chalcopyrite silver selenogallate (I-42d) by HSE06 → calculated energy gap 1.44 eV [measured: band gap = 1.7 eV (optical absorption edge)]
Na2Cu2ZnTe3 (Imm2) by r2SCAN → calculated energy gap 0.43 eV
LiLa$_2$O$_2$(PO$_4$) (C2) by HSE06 → calculated energy gap 6.34 eV
RhAsS (P213) by TASK → calculated energy gap 1.55 eV [measured: RhAsS (phase not stated): band gap = 1.2 eV]
ordered Mg$_{0.5}$Cd$_{0.5}$F$_2$ (Cmc2$_1$) by HSE06 → calculated energy gap 6.05 eV
LuSiB3O8 (P21/c) by HSE06 → calculated energy gap 7.66 eV
high-temperature monoclinic bismuth orthophosphate by HSE06 → calculated energy gap 5.25 eV [measured: optical gap = 4.2 eV (from a Tauc plot for an indirect gap, at an unstated temperature, by diffuse reflectance, on a powder)]
sodium cadmium orthophosphate (NaCdPO$_4$) (Pnma) by r²SCAN+rVV10 → calculated energy gap 3.74 eV
dimercury sulfate (Hg$_2$SO$_4$) (C2/c) by HSE06 → calculated energy gap 3.56 eV
Sr$_2$ZnAlGe$_2$ (P-6m2) by r2SCAN → calculated energy gap 0.00 eV
MgGa$_2$Si$_2$O$_8$ (Cmce) by DD-r²SCANH with spin-orbit coupling → calculated energy gap 7.03 eV
La$_3$LuO (Pm-3m), spin-paired calculation by r2SCAN → calculated energy gap 0.00 eV
CaLa4ON4 (R3m) by r²SCAN+rVV10 → calculated energy gap 1.16 eV
PbSn(BF$_4$)F$_3$ (P1) by r2SCAN → calculated energy gap 4.90 eV
cubic perovskite potassium magnesium hydride by DD-r²SCANH → calculated energy gap 5.11 eV
stannous sulfide (SnS) (Pnma), start: HSE06 by GW (G₀W₀@HSE06) → calculated energy gap 0.65 eV [measured: band gap = 1.05 eV (alpha-SnS, orthorhombic Pnma)]
scandium thiophosphate (ScPS$_4$) (C2/m) by HSE06 → calculated energy gap 2.42 eV
LiMg$_2$HgIn$_2$ (Pmma) by r2SCAN → calculated energy gap 0.00 eV
CaYAu$_2$ (Fm-3m) by PBE → calculated energy gap 0.00 eV
dilithium tungstate (Li$_2$WO$_4$) (P2/c) by HSE06 → calculated energy gap 4.87 eV [measured: Li2WO4 (R-3): optical gap = 4.1 eV (direct-transition Tauc fit, Kubelka-Munk Tauc plot)]
Sr$_2$ScO$_3$Cl (P4/nmm) by DD-r²SCANH with spin-orbit coupling → calculated energy gap 6.92 eV
AgCaTeF (P4/nmm) by HSE06 → calculated energy gap 2.25 eV
NaLaSiO4 (Pnma), start: r²SCAN by GW (G₀W₀@r²SCAN) → calculated energy gap 7.01 eV
LiW$_2$N$_4$H$_3$ (P3m1) by HSE06 → calculated energy gap 1.45 eV